First-principles data

YScZr₆Cu₄ in Amm2 was studied in r2SCAN meta-GGA, where its V/N equals 19.9 Å^3/atom.
Within DFT (PBEsol), Mo₃CAs in Cmcm ((001) plane strained biaxially by +0.5%) is found to have a V/N of 13.4 Å^3/atom.
Within DFT-LDA, C2ZnN2Te2 in C2/m (at 0.5 GPa) is found to have a V/N of 20.9 Å^3/atom.
BeZnSe2 in Cm (+1.6% uniaxial strain along [010]) was studied in HSE06 hybrid DFT, where its V/N equals 20.0 Å^3/atom.
Measurements on Sr3Ru2O7 (I4/mmm) find a volume of 12.96 Å³/atom (diffraction). tetragonal SRO327 was studied in DFT (PBEsol), where its V/N equals 12.9 Å^3/atom.
Within DFT (PBEsol), Cd2Zn5S4Se3 in R3m is found to have a V/N of 22.1 Å^3/atom.
Within r2SCAN meta-GGA, Ti₃Co₂NiSi₃ in P3m1 is found to have a V/N of 14.3 Å^3/atom.
SrSiOSe₂ in P2₁2₁2₁ was studied in r2SCAN meta-GGA, where its V/N equals 23.7 Å^3/atom.
Within rVV10, C5H5FIN in P21/m (at 1.5 GPa) is found to have a V/N of 11.9 Å^3/atom.
Within DFT (PBEsol), Hf2ZrCo in Cmc21 (-1.6% uniaxial strain along [100]) is found to have a V/N of 18.5 Å^3/atom.
Within SevenNet-0 (machine-learned potential), La₄AgO₇ in C2/m is found to have a V/N of 16.1 Å^3/atom.
K₂MgZrSe₃S in P1 was studied in HSE06 hybrid DFT, where its V/N equals 25.5 Å^3/atom.
Within r2SCAN meta-GGA, Pt3Mn4 in R3 (at 15 GPa) (remark: not the ground state; doubtful) is found to have a V/N of 14.0 Å^3/atom.
Ca₂IrAlO₆ in C2/m was studied in MACE-MPA-0 (machine-learned potential), where its V/N equals 11.2 Å^3/atom.
Mn₂Ir₂Co₂GaSi in P4̄m2 ((001) plane strained biaxially by +1.5%) was studied in HSE06 hybrid DFT, where its V/N equals 13.1 Å^3/atom.
Within r2SCAN+D3(BJ), In₇GaSe₅S₃ in P3m1 (1.5 GPa) is found to have a V/N of 26.5 Å^3/atom.